crystal  symmetry  system  theory  remark  result  observed
ScMgHf14C8N8  Pm  (10-1) surface plane  r2SCAN  -  surface formation energy 1.74 J/m^2  -
Ba2Sc8Pd6CuSb8S2  P-4m2  -  r2SCAN  -  formation enthalpy -1.23 eV/atom  -
Fe14Si4Te5  Cmmm  -  r2SCAN  -  G-modulus 23 GPa; modulus of elasticity 64 GPa  -
PuV2O7  Pa-3  -  r2SCAN  -  G-modulus 21 GPa; modulus of elasticity 58 GPa  -
PbCu4Au3O12  P2  -  r2SCAN  -  net magnetization 0.00 μB per atom  -
Pb3HgRu4O14  Pmna  -  r2SCAN  the magnetic order is undecided  net magnetization 0.01 μB per atom  -
TiFeSb  F-43m  compare: mixture  RPBE  -  electronic band gap from the Hammer–Hansen–Nørskov (RPBE) functional 0.00 eV  -
Mg3SeS2  Immm  -  HSE06 with spin-orbit coupling where it matters, at 300 K  -  valence-band DOS effective mass m_d* from HSE06 1.82 m₀  -
Fe12Co9Ge2C6  Fm-3m  -  PBEsol  -  cell volume per atom 9.1 Å^3/atom  -
LaCo2Al3  Cmcm  -  r2SCAN  -  maximum on-site magnetic moment 1.26 μ_B; net magnetization 0.00 T; abs((N_↑ − N_↓)/(N_↑ + N_↓)) at E_F 0.00 %; E(lowest non-FM order) − E(FM) -21 meV per magnetic atom  -
MoOsBe  Ima2  -  r2SCAN  -  G-modulus 164 GPa; modulus of elasticity 415 GPa  -
α-gallia  -  -  r2SCAN  -  CBM effective mass 0.26 m₀  Ga2O3 (alpha (corundum, rhombohedral), R-3c): electron mass 0.316 m_e (film, along c, infrared ellipsometry)
hafnium dioxide (HfO2)  Pa-3  -  r2SCAN  -  crystallographic density D_x 10.18 g/cm³; decomposition energy ΔE_d (compound minus competing phases) 151 meV per atom; cohesive energy (E_coh) 7.67 eV/atom  HfO2 (monoclinic, P21/c): cohesive energy 7.6959 eV per atom (0 K); HfO2 (phase not stated): density 10.108 g/cm³ (X-ray diffraction)
Ca4As2O  Pnma  -  HSE06  -  theoretical E_g^dir 1.38 eV; theoretical band gap in the presence of spin-orbit coupling 1.37 eV  -
LiIn4Al3As6Te2  P-4m2  -  HSE06  -  theoretical E_g 1.48 eV  -
Ti3W10C13  P63/mmc  -  r2SCAN  -  net magnetization 0.00 μB per atom  -
Cu3Ge2Nb2O12  Pn-3  -  r²SCANh  -  theoretical E_g^dir 2.99 eV; theoretical band gap in the presence of spin-orbit coupling 2.99 eV; crystallographic density D_x 6.06 g/cm³; decomposition energy ΔE_d (compound minus competing phases) 29 meV per atom  -
ScNi4Si  Cmmm  -  r2SCAN  -  average energy of a set of vacancies 1.69 eV  -
2H-niobium(IV) sulfide  -  -  r²SCAN+rVV10  -  crystallographic density D_x 4.45 g/cm³; decomposition energy ΔE_d (compound minus competing phases) -2 meV per atom  density 4.41 g/cm³ (hexagonal)
UV2O7(SeO3)  P-1  -  G0W0 from r²SCAN  -  theoretical E_g^G₀W₀ 3.76 eV  -
NiRh3Al5O  P-4m2  -  PBEsol  -  formation enthalpy -1.20 eV/atom  -
MnRuAl2  Fm-3m  -  r2SCAN  -  bulk elastic modulus 153 GPa  -
V2W3O12  Cmm2  (010) surface plane  r2SCAN  -  *CO adsorption energy ΔE from r2SCAN -0.56 eV  -
SrEr2Te4  R-3m  carriers: electrons  HSE06 with spin-orbit coupling where it matters, at 300 K  without spin-orbit coupling  n-type DOS effective mass m_d* at the HSE06 level 1.23 m₀  -
Ba3MgSi2O8  P-3  (10-10) surface plane, differently terminated  r2SCAN  -  surface formation energy 0.88 J/m^2  -
CdIn4Sb4Se  R3m  -  r²SCAN+rVV10  -  formation enthalpy -0.29 eV/atom  -
Rh3TlAl2  P4/mmm  -  PBEsol  -  formation enthalpy -0.69 eV/atom  -
tusionite (MnSn(BO3)2)  -  -  r²SCAN+U  -  net magnetization 0.00 μB per atom  saturation moment per atom 0.502 μB (powder, in a saturating field, 1.8 K, saturation magnetization in fields up to 14 T)
BeAl2SnP4  I-4  hydrogen in an interstitial position  r²SCAN+rVV10  -  change in cell volume induced by one extra hydrogen atom 9.1 Å3; change in total magnetic moment of the cell on adding one H atom 0.00 μ_B  -
Be18Zr19Te18  Pmm2  -  HSE06  -  theoretical E_g 0.00 eV  -
AgPdO2  Pmmm  -  r2SCAN  -  cell volume per atom 13.6 Å^3/atom  -
Cs3TaO3(O2)  Cm  -  r2SCAN  -  formation enthalpy -2.12 eV/atom  -